DFT results

According to HISS, a Ni7Ge2Si(100) slab (#139) (5.4 Å thick) has a calculated band-gap energy of 0.00 eV. At the hybrid DFT (HSE06) level, ordered Ba0.5Sr0.5O2 (#65) shows a calculated band-gap energy of 4.13 eV. According to hybrid DFT (HSE06), a Ca2W2N5(001) slab (#12) (5.7 Å thick) has a calculated band-gap energy of 0.00 eV. According to DFT-LDA, NiTe (#160) has a calculated band-gap energy of 0.00 eV. At the hybrid DFT (HSE06) level, an AgInS2(100) slab (#33) (14.0 Å thick) shows a calculated band-gap energy of 1.75 eV. In experiments on bulk AgInS2 (Pna21), the band gap is 1.98 eV (300 K, polarized electroreflectance). According to HSE03, an atomically thin sheet of Mg2NiBr6 (#12) (2L) has a calculated band-gap energy of 3.37 eV. At the r²SCAN+D3(BJ) level, a sheet of YHBrI (R3m) (1 layer) shows a calculated band-gap energy of 3.84 eV. According to hybrid DFT (HSE06), ordered Hg0.5Zn0.5Se (#8) has a calculated band-gap energy of 0.85 eV. At the hybrid DFT (HSE06) level, a Tl3In2I5(100) slab (#12) (14.0 Å thick) (remark: doubtful: the cells may differ in a second way, such as a distortion that only some of them made, so their differences needn't come from the stated change) shows a calculated band-gap energy of 2.67 eV. At the HISS level, a CaCoF4(101) slab (#88) (9.4 Å thick) shows a calculated band-gap energy of 6.36 eV. According to HISS, Nb4Rh (#166) has a calculated band-gap energy of 0.00 eV. At the hybrid DFT (HSE06) level, K2SBr6 (#225) shows a calculated band-gap energy of 2.23 eV. At the HSEsol level, a tetragonal CsAgCl2(100) slab (9.9 Å thick) shows a calculated band-gap energy of 3.73 eV. As measured, bulk CsAgCl2 (Cmcm) has a band gap of 4.17 eV (powder, UV-vis absorption). At the DFT (PBEsol) level, V6W5Mo (#71) shows a calculated band-gap energy of 0.00 eV. According to HISS, Hf2Zr2SnS10 (#12) has a calculated band-gap energy of 1.80 eV. According to hybrid DFT (HSE06), an atomically thin sheet of CoTeMoO6 (#18) (2L) (remark: not the ground state) has a calculated band-gap energy of 3.29 eV. At the OFR2 level, AgAuIn2O4 (#10) shows a calculated band-gap energy of 0.43 eV. At the rev-vdW-DF2 level, a Pd3Ag2Sn(001) slab (#10) (13.9 Å thick) shows a calculated band-gap energy of 0.00 eV. At the HSE12 level, the (100) surface of BaI4 (P-1) (11.5 Å film) shows a calculated band-gap energy of 2.40 eV. According to HSEsol, ordered In2S1.5Se1.5 (#5) has a calculated band-gap energy of 0.54 eV. At the DFT (r2SCAN) level, Pb4SnS4Se (#107) shows a calculated band-gap energy of 0.38 eV. According to hybrid DFT (HSE06), a Zr2CoGe2(010) slab (#12) (5.9 Å thick) has a calculated band-gap energy of 0.00 eV. At the HSE03 level, a La2Sb(101) slab (#129) (4.1 Å thick) shows a calculated band-gap energy of 0.00 eV. In experiments on bulk La2Sb (I4/mmm), the band gap is 0 eV (a metal, no gap). At the hybrid DFT (HSE06) level, the (110) surface of SmRh (Pm-3m) (4.8 Å film) shows a calculated band-gap energy of 0.00 eV.